Calculated properties

Q: What does r2SCAN give for BaRh3Ga2 [P6/mmm]?
A: The shear modulus μ is 62 GPa and the elastic modulus is 159 GPa.

Task: estimate the r²SCAN+rVV10, without spin-orbit coupling, over all directions result for Sn5O6 [P21/c].
Answer: average electron effective mass 0.61 m₀

Q: What does r²SCAN+U give for LuWO4 [P2/c]?
A: The Λ50 (r2SCAN+U phonon BTE, 300 K) is 34.3 nm, the relative weight of four-phonon processes in the scattering of heat-conducting phonons at 300 K (r2SCAN+U Boltzmann transport) is 4.5 % and the enhancement of lattice thermal conductivity by isotopic purification at 300 K (r2SCAN+U) is 0.14 %.

Q: What does r2SCAN give for Y3BiS6 [P2_1/m]?
A: The E_form is -1.89 eV atom⁻¹.

Q: What does r2SCAN give for La3Si6N11 [P4bm] (remark: without LO-TO splitting)?
A: The highest-frequency Γ mode without LO–TO splitting is 1144 cm^-1.

Task: estimate the r²SCAN+rVV10 result for CaAl2Si2-type BaMg2As2 [P-3m1].
Answer: volume per atom 26.7 Å^3/atom

Q: What does r²SCAN+U+rVV10 give for KCuO [I4/mmm]?
A: The net magnetic moment μ is 0.00 μB per atom.

Task: estimate the r2SCAN result for Heusler Pd2ZrAl (110).
Answer: electron work function 3.89 eV

Q: What does r2SCAN give for Bi4MgO9 [P2/c]?
A: The volume per atom is 14.2 Å^3/atom.

Q: What does r²SCAN+U give for CaV2O(PO4)2 [Pnma]?
A: The E_form is -2.79 eV atom⁻¹.

Task: estimate the PBEsol result for Cu2SnTe2S [Imm2].
Answer: bulk modulus B 60 GPa

Task: estimate the Boltzmann equation in PET-MAD, on a structure that the potential relaxed and DFT didn't result for Hg2Ge2AsP3 [C2] (temperature: 300) (remark: without scattering by electrons).
Answer: mean phonon thermal conductivity κph at 300 K from the Peierls-Boltzmann equation with a learned interatomic potential 3.42 W m⁻¹ K⁻¹ and isotopically pure mean κL at 300 K (MLIP, BTE) 3.46 W m⁻¹ K⁻¹

Q: What does r2SCAN give for ScTi2Al5 [P4/mmm]?
A: The E_form is -0.44 eV atom⁻¹.

Task: estimate the the Boltzmann equation for a metal (on r²SCAN's electron-phonon coupling, with PBEsol's spin-orbit correction) result for Hf2Ta2C3 [R-3m] (spin-orbit: if heavy).
Answer: phonon-limited electrical resistivity at 300 K 22.27 μΩ cm, r2SCAN electron-phonon resistivity at 300 K in the lowest-resistivity direction, including any SOC correction 22.24 μΩ cm, resistivity anisotropy ρ_max/ρ_min (r2SCAN, with any spin-orbit correction) 1.00, conduction-electron mean free path at 300 K calculated with r2SCAN plus any correction for spin-orbit interaction 10.2 nm, Drude momentum relaxation time of electrons at 300 K in r2SCAN, with any spin-orbit coupling correction included 15.9 fs and ρ(300 K) for 8 nm × 8 nm wire (r2SCAN, SOC-corrected where applicable) 47.8 μΩ cm

Task: estimate the r2SCAN result for SmTiO3Cl [C2/m].
Answer: r2SCAN-BTE κl ∥ a at 300 K 2.68 W m⁻¹ K⁻¹, component of the lattice thermal conductivity tensor along b at 300 K (DFT-r2SCAN, BTE) 4.15 W m⁻¹ K⁻¹, c-axis phonon thermal conductivity κph at T = 300 K (Boltzmann transport equation, r²SCAN meta-GGA) 1.60 W m⁻¹ K⁻¹, phonon MFP at 50% of cumulative κL at 300 K from the Boltzmann transport equation with r2SCAN 12.6 nm, isotropic average of the lattice thermal conductivity tensor at 300 K without isotopic disorder (phonon Boltzmann equation, r2SCAN meta-GGA) 2.77 W m⁻¹ K⁻¹ and Γ_4ph/Γ_total of heat-carrying phonons at 300 K (r2SCAN, BTE) 10.9 %

Q: What does r2SCAN give for BaLaRh4 (100) [F-43m]?
A: The surface formation energy is 0.92 J/m2.

Q: What does r²SCANh give for Ba3MgNb2O9 [P-3m1]?
A: The volume per atom is 13.6 Å^3/atom.
Experimentally, it has a volume of 13.64 Å³/atom (diffraction).

Q: What does r²SCAN+rVV10 give for Ag2CdGeSe4 [Pc]?
A: The E_form is -0.35 eV atom⁻¹.

Task: estimate the r2SCAN result for MgZn2O3 [Cmc21] (temperature: 300).
Answer: c-axis phonon thermal conductivity κph at T = 300 K (Boltzmann transport equation, r²SCAN meta-GGA) 30.10 W m⁻¹ K⁻¹

Task: estimate the r²SCAN+rVV10 result for half-Heusler TiNiSn [F-43m].
Answer: net magnetic moment μ 0.00 μB per atom

Q: What does r2SCAN give for La4Sn2I3 [P-3m1]?
A: The electron–phonon coupling constant times mean square phonon energy is 34.9 meV² and the logarithmic average phonon frequency ω_log in r2SCAN is 9.2 meV.

Q: What does r²SCAN+rVV10 give for LiMn3Br8 [R-3m]?
A: The crystallographic density Dx is 4.38 g cm⁻³, the decomposition energy (negative if stable) is 5 meV/atom, the atomization energy per atom is 3.19 eV atom⁻¹ and the density of states at the Fermi level is 0.74 per eV per atom.

Q: What does HSE06 give for rhombohedral perovskite LaAlO3?
A: The HSE06 BTE lattice thermal conductivity κL in the best-conducting direction at 300 K is 10.72 W m⁻¹ K⁻¹.

Task: estimate the r²SCAN+rVV10 result for GeSi2Te6 [C2/c].
Answer: net magnetic moment μ 0.00 μB per atom